copper gallium oxide [No. 33] by PBE+D3(BJ) (remark: doubtful: the gap is so narrow that the bands may be crossed or inverted) -> theoretical smallest direct gap 0.126 eV; vs measured: band gap 1.47 eV (powder, diffuse reflectance absorption edge)
Si2GeO6 [No. 21], -0.8% (001) biaxial strain by HSE06@PBE -> theoretical smallest direct gap 6.609 eV
silver carbonate [No. 11], ε_[010] = -1.6%, uniaxial by DFT (PBEsol) -> theoretical smallest direct gap 1.169 eV
SnPbC2 [No. 156] by hybrid DFT (HSE06) -> theoretical smallest direct gap 0.461 eV
graphane (CH) [No. 164], +4.5% shear, axes [11-20] and [1-100] by GW (G₀W₀@PBE) -> theoretical smallest direct gap 5.513 eV
Ba2SnTiO6 [Pmm2], at 3 GPa by DFT (LDA) -> theoretical smallest direct gap 2.169 eV
Sr3MgPtO6 [R-3c], +1.6% uniaxial strain along [1-100] by DFT (PBEsol) -> theoretical smallest direct gap 2.763 eV
HfCe2O6 [No. 164] by DFT (PBEsol) -> theoretical smallest direct gap 1.734 eV
Zn5S3Se2 [R3m] by HSEsol -> theoretical smallest direct gap 2.501 eV
hexagonal lanthana, -1.5% (11-20) biaxial strain by hybrid DFT (HSE06) -> theoretical smallest direct gap 5.448 eV; vs measured: La2O3 (C-form, Ia-3): optical gap 5.6 eV (film, onset of strong absorption, UV absorption edge)
Ga2AlP3 [Cc] by HSE06@PBE -> theoretical smallest direct gap 2.714 eV
HgZnI4 [No. 115], -2.4% (001) biaxial strain by HSE06@PBE -> theoretical smallest direct gap 2.519 eV
NaLiNb2O6 [R3] by DFT (PBEsol) -> theoretical smallest direct gap 3.246 eV
HZO [No. 166] by hybrid DFT (HSE06) -> theoretical smallest direct gap 5.212 eV
Ti2CaSrO6 [No. 44], lattice fixed to that of SrCaZr2O6 by PBE+U -> theoretical smallest direct gap 2.518 eV
ideal beta-cristobalite GeO2 [Fd-3m] by DFT (PBEsol) -> theoretical smallest direct gap 2.416 eV; vs measured: GeO2 (rutile, P42/mnm): band gap 4.68 eV
CaF2 [Pmc21], +2.25% shear strain between [100] and [010] by DFT (PBE) -> theoretical smallest direct gap 6.613 eV; vs measured: unstrained CaF2 (Fm-3m): smallest direct gap 12.1 eV (far-UV reflectance)
sodium germanate [No. 36], -3% (001) biaxial strain by GLLB-SC -> theoretical smallest direct gap 6.814 eV
In4AlBN6 [P3m1], at 4 GPa by HSE06@PBE -> theoretical smallest direct gap 1.146 eV
Al3InP2As2 [No. 25] by DFT (r2SCAN) -> theoretical smallest direct gap 1.707 eV
SnSrF4 [No. 129] by HSE06@PBE -> theoretical smallest direct gap 4.476 eV
cubic strontium hafnate [No. 221] by r²SCAN0 -> theoretical smallest direct gap 6.878 eV; vs measured: SrHfO3 (Pnma): band gap 6.1 eV (film, spectroscopic ellipsometry)
PbK4I6 [No. 55] by HSE03 -> theoretical smallest direct gap 3.728 eV
CrLiNaO4 [No. 63], +4.5% shear, axes [001] and [100] by hybrid DFT (HSE06) -> theoretical smallest direct gap 4.028 eV
CuPt-ordered AlGaAs2 by hybrid DFT (HSE06) -> theoretical smallest direct gap 1.762 eV
MgCaAsBr [No. 25], lattice fixed to that of CaMgAsI by DFT (r2SCAN) -> theoretical smallest direct gap 1.597 eV
SnSi6C7 [No. 160] by DFT (PBEsol) -> theoretical smallest direct gap 2.347 eV
sodium hydrogen difluoride [No. 166], ε_[0001] = -3.6%, uniaxial by GW (G₀W₀@PBE) -> theoretical smallest direct gap 11.32 eV
Mg5ZnS6 [C2/m], -2% uniaxial strain along [100] by WC -> theoretical smallest direct gap 2.170 eV
zinc-blende ZnS [F-43m], +2.4% shear strain between [001] and [110] by HSE06@PBE -> theoretical smallest direct gap 3.326 eV; vs measured: unstrained ZnS (zinc blende, F-43m): band gap 3.68 eV (direct, bulk)
scandium aluminate, 2D sheet by HSEsol -> theoretical smallest direct gap 3.741 eV
α-beryllium chloride [No. 72], -1% (100) biaxial strain by GW (G₀W₀@PBE) -> theoretical smallest direct gap 9.454 eV